tetragonal Ni2Cu2Al (I4/mmm), +2% biaxial strain in the (001) plane, other dimensions held by PBEsol (remark: without LO-TO splitting) => top zone-centre optical mode 310 cm⁻¹
tetragonal HfIr2Cu (P4/mmm) by MACE-MPA-0 (machine-learned potential) => B0 250 GPa
orthorhombic In5Sn (Cmmm) by BEEF-vdW => N(E) within ~0.2 eV of EF 0.514 states/eV per atom
rhombohedral YCd2SbO6 (R3) by PBEsol => static εr 16.5
Cs2KIrBr6 (Fm-3m) by LAK => electron effective mass 0.67 m0
orthorhombic Tl2GeClBr3 (Immm) by r2SCAN => ΔHf -0.94 eV/atom
trigonal MgCd3S3Se (P3m1), -1.2% biaxial strain in the (0001) plane by HSE06 => theoretical Eg^dir 1.989 eV
hexagonal NiSn (P63/mmc) by SOGGA => N(E) within ~0.2 eV of EF 0.517 states/eV per atom, mean magnitude of the group velocity on the Fermi surface 6.982 10⁵ m/s
fergusonite yttrium tantalate (C2/c), +2% uniaxial strain along [100] by r2SCAN => average volume per atom 12.3 Å^3/atom; vs measured: unstrained YTaO4 (P2/c): volume 12.21 Å³/atom (diffraction)
orthorhombic Zn4S3Te (Amm2) by OFR2 => average volume per atom 21.3 Å^3/atom
tetragonal SrPdAuAg (I-4m2), on the lattice of CaPdAuAg by r2SCAN => N(E) within ~0.2 eV of EF 0.228 states/eV per atom, mean magnitude of the group velocity on the Fermi surface 8.942 10⁵ m/s, orientationally averaged unscreened plasma frequency 5.142 eV, ħω_p,ab 5.212 eV, unscreened plasma frequency along c 4.999 eV, product of resistivity and electron mean free path, averaged over directions 17.23 10⁻¹⁶ Ω m²
cubic Y3InN (Pm-3m), +2.25% biaxial strain in the (001) plane, other dimensions held by r2SCAN+SOC => N(E) within ~0.2 eV of EF 0.424 states/eV per atom, ΔE vs. the undeformed cell 15.07 meV/atom, ⟨σ∥⟩ (tension positive) 4.556 GPa